Calculated properties

* cubic BP: WC atomic volume 12 Å³ per atom [experimental value: volume = 11.77 Å³/atom (diffraction)]
* C5 Hf2 Ti3 (R$\bar{3}$m, rhombohedral): PET-MAD-S 1.6 (machine-learned potential) C44 182.9 GPa, polycrystalline Poisson's ratio ν (Hill average) 0.188, speed of sound (longitudinal, polycrystalline) 7.454 km s⁻¹, aggregate shear-wave velocity V$_{S}$ 4.621 km s⁻¹, elastic Debye temperature θ$_{D}$ 678.9 K